HSE06 run on FeSbO4 (iron antimonate) (space group I41md) finished: calculated band gap E_g = 2.86 eV
PBEsol run on Y3CoZn2 (space group P4/mmm), under an applied pressure of 1 GPa finished: total magnetic moment per atom = 0.06 μB per atom
PBEsol+DMFT run on V2In2C (space group P63/mmc) finished: largest persistent d-electron local moment in the paramagnet = 0.202 Bohr magnetons, largest instantaneous d-shell magnetic moment = 1.821 Bohr magnetons, quasiparticle mass enhancement = 1.243
evGW@r2SCAN run on C4H4O2 (space group P21), (001) biaxial strain, ε = +2% finished: calculated band gap E_g = 8.02 eV
HSE06 run on Ni2Co4Al3 (space group P-3m1) finished: heat of formation = -0.29 eV per atom
HSE06 run on La2Ni4InSi3 (space group P-4m2) finished: electronic density of states near the Fermi level (within about 0.2 eV) = 0.462 states/eV per atom
PBEsol run on MgZn5O6 (space group C222) finished: calculated band gap E_g = 1.01 eV
OFR2 run on FeSn2 (iron distannide) (space group Fddd), magnetic ordering: ferromagnetic finished: electronic density of states near the Fermi level (within about 0.4 eV) = 0.577 states/eV per atom, spin polarisation near the Fermi level = -15.29 %, maximum spin magnetic moment on a single atom = 2.028 Bohr magnetons; vs measured: FeSn2 (I4/mcm): ordered moment = 1.7 μB (for Fe, 5 K, magnetic structure in MAGNDATA)